GeSi2P3 (P4/m)
functional: r2SCAN
average surface energy of the equilibrium crystal shape: 0.49 J m⁻²
relative area of the most exposed facet family in the Wulff construction: 76 %
flatness of the equilibrium crystal habit: 1
elongation of the equilibrium morphology: 2.15
degree of sphericity of the equilibrium crystal habit: 0.81
E_form (5 nm NP): -0.011 eV atom⁻¹

BaMn4FeGeP2 (P4/mmm, #123)
functional: r2SCAN
E_form: -0.6 eV atom⁻¹

Ni4Ge3Si (P21/m), (103) surface, no spin
functional: r2SCAN
specific surface energy: 1.7 J m⁻²

Ti6CCl14 (Cmce, #64)
functional: r2SCAN+U
modulus of rigidity (G): 14 GPa
modulus of elasticity: 33 GPa

RbCuZrS3 (Cmcm, #63)
functional: HSE06
calculated bandgap: 1.5 eV
lab value: band gap 1.44 eV (diffuse reflectance)

Na2Lu4Si8PN17 (Cm)
functional: DD-r2SCANH with spin-orbit coupling
excess of the smallest direct bandgap over the fundamental bandgap at the DD-r2SCANH level: 0.78 eV

Zr13Hg6N8 (P-3m1, #164)
functional: r2SCAN
E_form: -1.3 eV atom⁻¹

CaMo6O12 (I4/m)
functional: HSE06
cell volume per atom: 11 Å³/atom

Sc5SeS5 (C2/m, #12)
functional: r2SCAN+rVV10
elongation of the equilibrium morphology: 1.02
flatness of the equilibrium crystal habit: 1.11
relative area of the most exposed facet family in the Wulff construction: 36 %
average surface energy of the equilibrium crystal shape: 0.75 J m⁻²
E_form (5 nm NP): -2.022 eV atom⁻¹
degree of sphericity of the equilibrium crystal habit: 0.81

Sr2GaNbO6 (I4/m, #87), (100) slab
functional: r2SCAN
IP: 6.4 eV

ScHf2NbGe8 (Imm2, #44)
functional: r2SCAN
bulk modulus B0: 115 GPa

In2GaAlSb4 (I-4, #82), (101) slab
functional: r2SCAN
specific surface energy: 0.6 J m⁻²

Ti4C3N (R-3m, #166), dilute Cu solute
functional: r2SCAN
enthalpy of solution of Cu: 2.58 eV
Cu dissolution enthalpy under solute-saturated conditions: 2.58 eV
relaxation volume of the Cu solute: 9.9 Å3
excess of the dissolution enthalpy at saturation over its element-referenced value: 0.00 eV

Cu4HfTe4 (I-42m, #121)
functional: r2SCAN+rVV10
density ρ: 7.19 g/cm^3
ΔE vs. competing phases: 54 meV atom⁻¹
cohesive energy of the solid: 4.02 eV atom⁻¹

Dy5Ga3O12 (Ia-3d, #230)
functional: r2SCAN
bulk modulus B0: 157 GPa

RbHf5N6 (P-3m1, #164)
functional: r2SCAN
modulus of rigidity (G): 108 GPa
modulus of elasticity: 271 GPa

Li2Sc2Zr5N8 (P-3m1, #164), (0001) slab
functional: r2SCAN
specific surface energy: 0.5 J m⁻²

RbBa2TaNb2O10 (Cmcm, #63)
functional: r2SCAN
cell volume per atom: 16 Å³/atom

Ta3Cr3N (Fd-3m, #227), (111) slab
functional: r2SCAN
specific surface energy: 2.6 J m⁻²

SrPd2As2 (I4/mmm, #139), H interstitial
functional: r2SCAN
binding energy (BE) of one additional H atom: -0.22 eV
volume occupied by a single inserted H atom: 2.6 Å3
change in the cell's net magnetic moment due to a single hydrogen interstitial: 0.00 Bohr magnetons

LuHfCuAl3 (R3m, #160)
functional: r2SCAN
cell volume per atom: 17 Å³/atom

LaCu3 (Cmcm)
functional: r2SCAN
E_form: -0.1 eV atom⁻¹

Sr4YBiSe4 (I4/m)
functional: HSE06
calculated bandgap: 1.6 eV

AlV2Se4 (P-1, #2)
functional: r2SCAN+rVV10
modulus of rigidity (G): 46 GPa
modulus of elasticity: 114 GPa